Cs3Tl2GaO6 in C2/m was studied in hybrid DFT (HSE06), where its calculated band gap equals 2.4 eV.
Fe9Co2Ni in P4/mmm was studied in hybrid DFT (HSE06), where its calculated band gap equals 0.0 eV.
Within r2SCAN+D3(BJ), TiSnTaS6 in R3 (-0.8% biaxial strain in the (0001) plane) is found to have a calculated band gap of 0.0 eV.
Within M06-HF, InGa2TeSe2 in P3m1 (at a pressure of 2 GPa) is found to have a calculated band gap of 5.3 eV.
C8H8BrNO2 in P2_1 (under +6.75% shear between [100] and [010]) was studied in DFT (r2SCAN), where its calculated band gap equals 2.6 eV.
Within HSE06+D3, C12H10Cl2HgN2O4 in P-1 (at 1 GPa) is found to have a calculated band gap of 3.3 eV.
tetragonal pentatungsten trisilicide ((110)-plane biaxial strain: -0.8%) was studied in hybrid DFT (HSE06), where its calculated band gap equals 0.0 eV. In experiments on unstrained W5Si3 (I4/mcm), the band gap is 0 eV (a metal, no gap).
ScMnC2 in P4/nmm was studied in PBEsol+SOC, where its calculated band gap equals 0.0 eV.
Within B3LYP, barium hexafluorostannate (BaSnF6) in Fm-3m ((111)-plane biaxial strain: +0.8%) is found to have a calculated band gap of 8.3 eV.
Within hybrid DFT (HSE06), triiron boride (Fe3B) in Pnma is found to have a calculated band gap of 0.0 eV.
BaSbO3 in C2/m was studied in hybrid DFT (HSE06), where its calculated band gap equals 1.5 eV. When BaSbO3 (breathing-distorted cubic perovskite, Fm-3m) is measured, the smallest direct gap is 2.54 eV (powder, 300 K, diffuse reflectance spectroscopy).
Within hybrid DFT (HSE06), MgIrSn2 in Cmcm (+3% strain applied along the [001] axis) is found to have a calculated band gap of 0.0 eV.
SnV2S5Te in P3m1 ((0001)-plane biaxial strain: +0.5%) was studied in DFT (LDA), where its calculated band gap equals 0.0 eV.
Ca3LaRh4Sn8 in Cm (at a pressure of 1 GPa) was studied in DFT (r2SCAN), where its calculated band gap equals 0.0 eV.
Within hybrid DFT (HSE06), VHf2NbO8 in Cmm2 is found to have a calculated band gap of 2.5 eV.
Within hybrid DFT (HSE06), 6H-silicon carbide is found to have a calculated band gap of 2.9 eV. When SiC (P63mc) is measured, the band gap is 2.86 eV (α (mainly 6H), 298 K).